CdGa2O4 (I-4) by GGA-PBEsol → elastic constant C33 78.61 GPa, elastic constant C44 40.81 GPa, Poisson's ratio (Hill) 0.350, polycrystalline longitudinal sound velocity 4.688 km/s, transverse elastic wave velocity in the polycrystal 2.249 km/s, θD from the mean sound velocity 310.3 K
ZrWS4 (P-6m2) by GFN1-xTB (tight binding) (remark: doubtful: it relaxed to a cell whose proportions differ from the given one's by over 8%) → elastic constant C33 78.69 GPa, elastic constant C44 9.02 GPa
ordered Mg2Si0.5Ge0.5 (P4/mmm) by r²SCAN → elastic constant C33 126.8 GPa, elastic constant C44 49.44 GPa, Poisson's ratio (Hill) 0.162, polycrystalline longitudinal sound velocity 6.974 km/s, transverse elastic wave velocity in the polycrystal 4.431 km/s, θD from the mean sound velocity 523.4 K
InGaO3 (R3c), on the lattice of BiGaO3 by LDA → elastic constant C33 188.1 GPa, elastic constant C44 43.81 GPa, Poisson's ratio (Hill) 0.296, polycrystalline longitudinal sound velocity 5.450 km/s, transverse elastic wave velocity in the polycrystal 2.936 km/s, θD from the mean sound velocity 430.1 K
Al3NAs2 (I-4m2) by GGA-PBEsol → elastic constant C33 109.9 GPa, elastic constant C44 52.92 GPa, Poisson's ratio (Hill) 0.290, empirically estimated Vickers hardness 7.021 GPa, polycrystalline longitudinal sound velocity 6.403 km/s, transverse elastic wave velocity in the polycrystal 3.485 km/s
NbN (I41md) by rev-vdW-DF2 → elastic constant C33 615.0 GPa, elastic constant C44 210.1 GPa, Poisson's ratio (Hill) 0.208, polycrystalline longitudinal sound velocity 8.829 km/s, transverse elastic wave velocity in the polycrystal 5.363 km/s, θD from the mean sound velocity 793.2 K; vs expt.: NbN (hexagonal epsilon-NbN, P63/mmc): Poisson's ratio 0.272 (ceramic, 300 K, ultrasonic interferometry), longitudinal speed of sound 8.77 km/s (ceramic, 300 K, ultrasonic interferometry), transverse speed of sound 4.91 km/s (ceramic, 300 K, ultrasonic interferometry), Debye temperature 738 K (ceramic, 300 K, from elastic constants, ultrasonic interferometry)
NaMgAs (P4/nmm) by GGA-PBEsol → elastic constant C33 65.86 GPa, elastic constant C44 15.98 GPa, Poisson's ratio (Hill) 0.250, polycrystalline longitudinal sound velocity 4.619 km/s, transverse elastic wave velocity in the polycrystal 2.668 km/s, θD from the mean sound velocity 311.1 K
ordered Mg0.5Cd0.5Se (P3m1) by LDA → elastic constant C33 80.96 GPa, elastic constant C44 13.20 GPa